| formula | space group | system | theory | remark | result | lab value |
|---|---|---|---|---|---|---|
| AlN (aluminium nitride) | - | - | r2SCAN meta-GGA | - | shear modulus (Hill average) 132.4 GPa; Young's modulus (Hill average) 328.7 GPa; energy relative to the zinc blende structure -24.36 meV/atom; Poisson's ratio (Hill average) 0.242; Vickers hardness (empirical estimate) 19.99 GPa | shear modulus 131 GPa, Young's modulus 310 GPa (hexagonal), Poisson's ratio 0.25 (ceramic, 298 K), Knoop hardness 1200 kgf/mm² (wurtzite, 300 K) |
| B2NP | P3m1 | - | DFT-LDA | doubtful: the gap is so narrow that the bands may be crossed or inverted | calculated band gap 0.02 eV | - |
| LuBiAl₂O₆ | R3, #146 | -1.2% biaxial strain in the (0001) plane | DFT (PBEsol) | - | mean electron mass 0.43 m_e | - |
| HfNb₃Si₄ | Pm, #6 | - | DFT (PBEsol) | - | density of states within about 0.2 eV of the Fermi level 0.531 states/eV per atom | - |
| L21 NbRu₂Al | - | - | DFT (PBEsol) | - | lattice constant a 6.123 Å; density 9.320 g/cm³; mean distance to the nearest neighbour 2.651 Å; shortest distance from Ru to its first shell of neighbours 2.651 Å; longest distance from Ru to its first shell of neighbours 2.651 Å | a = 6.135 Å (diffraction) |
| Ru₄GeSi₃ | R3, #146 | +3.6% biaxial strain in the (11-20) plane, other dimensions held | r2SCAN0 | doubtful: the step to a band edge, which was taken from another method's bands, may not hold here | calculated smallest direct gap 1.431 eV | - |
| Mn₄O₃S₃ | R32, #155 | +3% biaxial strain in the (0001) plane | DFT (PBE) | - | lattice constant a 5.660 Å; lattice constant c 14.81 Å; density 4.411 g/cm³; mean distance to the nearest neighbour 2.122 Å; shortest distance from Mn to its first shell of neighbours 2.019 Å; longest distance from Mn to its first shell of neighbours 2.266 Å | - |
| MgZnO₂ | P3m1, #156 | +2% biaxial strain in the (0001) plane | DFT (PBEsol) | - | strain normal to the (0001) plane -2.654 % | - |